Simulation summary

Q: What does r2SCAN give for MgZnTi2O6 (magnesium zinc titanium oxide) (space group No. 15)?
A: The ∂E_g/∂p is -12.0 meV/GPa, the calculated change in band gap per unit volumetric strain is 1.31 eV, the calculated volume deformation potential of the minimum direct band gap is 0.93 eV and the bulk modulus B is 109 GPa.

Task: estimate the r²SCAN+rVV10 result for Ca3P2 (calcium phosphide) (space group No. 12).
Answer: ∂E_g/∂p -37.0 meV/GPa, calculated change in band gap per unit volumetric strain 1.56 eV, calculated volume deformation potential of the minimum direct band gap 0.91 eV and bulk modulus B 42.1 GPa

Task: estimate the r²SCAN+rVV10 result for VOF3 (space group No. 7).
Answer: ∂E_g/∂p -77.8 meV/GPa, calculated change in band gap per unit volumetric strain 1.67 eV, calculated volume deformation potential of the minimum direct band gap 1.85 eV and bulk modulus B 21.4 GPa

Task: estimate the r²SCAN+U+rVV10 result for CrF5 (chromium fluoride) (space group No. 57).
Answer: ∂E_g/∂p -15.6 meV/GPa, calculated change in band gap per unit volumetric strain 0.26 eV, calculated volume deformation potential of the minimum direct band gap 0.25 eV, relative change in magnetic moment per unit volumetric strain, (dM/M)/(dV/V) 0.03 and bulk modulus B 16.5 GPa

Q: What does r2SCAN give for ZnCN2 (space group No. 166)?
A: The ∂E_g/∂p is -7.2 meV/GPa, the calculated change in band gap per unit volumetric strain is 0.81 eV, the calculated volume deformation potential of the minimum direct band gap is -3.90 eV and the bulk modulus B is 113 GPa.

Task: estimate the r²SCAN+rVV10 result for (C4H10N2)(C6H6O2) (space group No. 2).
Answer: ∂E_g/∂p -102 meV/GPa, calculated change in band gap per unit volumetric strain 1.41 eV, calculated volume deformation potential of the minimum direct band gap 1.13 eV and bulk modulus B 13.8 GPa

Q: What does r2SCAN give for Ba3Al2N4 (barium aluminum nitride) (space group No. 15)?
A: The ∂E_g/∂p is 18.5 meV/GPa, the calculated change in band gap per unit volumetric strain is -1.44 eV, the calculated volume deformation potential of the minimum direct band gap is -2.13 eV and the bulk modulus B is 78.1 GPa.

Q: What does r2SCAN give for La3NbO4Se2F2 (space group No. 62)?
A: The ∂E_g/∂p is 3.7 meV/GPa, the calculated change in band gap per unit volumetric strain is -0.37 eV, the calculated volume deformation potential of the minimum direct band gap is -0.37 eV and the bulk modulus B is 101 GPa.

Task: estimate the r²SCAN+rVV10 result for C6H12N2S2 (space group No. 14).
Answer: ∂E_g/∂p -9.4 meV/GPa, calculated change in band gap per unit volumetric strain 0.14 eV, calculated volume deformation potential of the minimum direct band gap 0.35 eV and bulk modulus B 14.5 GPa

Task: estimate the r2SCAN result for BaMgF4 (barium magnesium fluoride) (space group No. 36).
Answer: ∂E_g/∂p 127 meV/GPa, calculated change in band gap per unit volumetric strain -7.25 eV, calculated volume deformation potential of the minimum direct band gap -5.74 eV and bulk modulus B 57.2 GPa
When BaMgF4 (Cmc21) is measured, the bulk modulus is 60.65 GPa (orthorhombic, 293 K, adiabatic, Hill average of single-crystal constants, ultrasonic pulse).

Task: estimate the r²SCAN+rVV10 result for C8H18Cl2Cu2S2 (space group No. 14).
Answer: ∂E_g/∂p 45.0 meV/GPa, calculated change in band gap per unit volumetric strain -1.23 eV, calculated volume deformation potential of the minimum direct band gap -1.40 eV and bulk modulus B 27.4 GPa

Task: estimate the r²SCAN+rVV10 result for Ba2InSbSe5 (space group No. 36).
Answer: ∂E_g/∂p -6.9 meV/GPa, calculated change in band gap per unit volumetric strain 0.28 eV, calculated volume deformation potential of the minimum direct band gap -0.51 eV and bulk modulus B 41.0 GPa

Q: What does r2SCAN give for iodosodalite (Na4Al3Si3O12I)?
A: The ∂E_g/∂p is 84.4 meV/GPa, the calculated change in band gap per unit volumetric strain is -5.15 eV, the calculated volume deformation potential of the minimum direct band gap is -5.15 eV and the bulk modulus B is 61.0 GPa.

Task: estimate the r2SCAN result for ZnSiF6 (space group P-31c).
Answer: ∂E_g/∂p 43.2 meV/GPa, calculated change in band gap per unit volumetric strain -2.16 eV, calculated volume deformation potential of the minimum direct band gap -2.52 eV and bulk modulus B 50.0 GPa

Q: What does r2SCAN give for Ni3V2S8 (nickel vanadium sulfide) (space group No. 55)?
A: The ∂E_g/∂p is -4.3 meV/GPa, the calculated change in band gap per unit volumetric strain is 0.16 eV, the calculated volume deformation potential of the minimum direct band gap is 1.38 eV and the bulk modulus B is 36.4 GPa.

Q: What does r²SCAN+rVV10 give for BaCaMgSbP (space group No. 36)?
A: The ∂E_g/∂p is -28.5 meV/GPa, the calculated change in band gap per unit volumetric strain is 1.15 eV, the calculated volume deformation potential of the minimum direct band gap is 2.71 eV and the bulk modulus B is 40.3 GPa.

Task: estimate the r²SCAN+rVV10 result for C10H10CuN6O6 (space group P-1).
Answer: ∂E_g/∂p 20.7 meV/GPa, calculated change in band gap per unit volumetric strain -0.27 eV, calculated volume deformation potential of the minimum direct band gap 1.30 eV and bulk modulus B 12.9 GPa

Task: estimate the r2SCAN result for NiAl2S4 (nickel aluminum sulfide) (space group No. 91).
Answer: ∂E_g/∂p -17.9 meV/GPa, calculated change in band gap per unit volumetric strain 1.80 eV, calculated volume deformation potential of the minimum direct band gap 2.00 eV, relative change in magnetic moment per unit volumetric strain, (dM/M)/(dV/V) 0.07 and bulk modulus B 101 GPa

Q: What does r²SCAN+rVV10 give for C5H5ClCuN2O3 (space group C2/c)?
A: The ∂E_g/∂p is -8.0 meV/GPa, the calculated change in band gap per unit volumetric strain is 0.14 eV, the calculated volume deformation potential of the minimum direct band gap is 0.15 eV, the relative change in magnetic moment per unit volumetric strain, (dM/M)/(dV/V) is 0.01 and the bulk modulus B is 17.5 GPa.

Q: What does r2SCAN give for Mg2ScNbO6 (magnesium scandium niobium oxide) (space group No. 146)?
A: The ∂E_g/∂p is 10.6 meV/GPa, the calculated change in band gap per unit volumetric strain is -1.77 eV, the calculated volume deformation potential of the minimum direct band gap is -1.50 eV and the bulk modulus B is 168 GPa.

Task: estimate the r²SCAN+rVV10 result for Sr2OTe (space group No. 63).
Answer: ∂E_g/∂p 48.5 meV/GPa, calculated change in band gap per unit volumetric strain -2.16 eV, calculated volume deformation potential of the minimum direct band gap -2.16 eV and bulk modulus B 44.6 GPa

Q: What does r²SCAN+rVV10 give for vacancy-ordered double perovskite Rb2TeBr6 (space group No. 225)?
A: The ∂E_g/∂p is -133 meV/GPa, the calculated change in band gap per unit volumetric strain is 2.23 eV, the calculated volume deformation potential of the minimum direct band gap is 1.22 eV and the bulk modulus B is 16.8 GPa.
When it is measured, the bulk modulus is 15.25 GPa (powder, synchrotron X-ray diffraction to 6.8 GPa).

Task: estimate the r2SCAN result for NaCu(IO3)3 (space group No. 2).
Answer: ∂E_g/∂p -26.2 meV/GPa, calculated change in band gap per unit volumetric strain 0.72 eV, calculated volume deformation potential of the minimum direct band gap 0.16 eV, relative change in magnetic moment per unit volumetric strain, (dM/M)/(dV/V) -0.02 and bulk modulus B 27.5 GPa

Task: estimate the r2SCAN result for Y2Cu2O5 (yttrium copper oxide) (space group No. 62).
Answer: ∂E_g/∂p -3.8 meV/GPa, calculated change in band gap per unit volumetric strain 0.43 eV, calculated volume deformation potential of the minimum direct band gap 0.38 eV, relative change in magnetic moment per unit volumetric strain, (dM/M)/(dV/V) 0.30 and bulk modulus B 114 GPa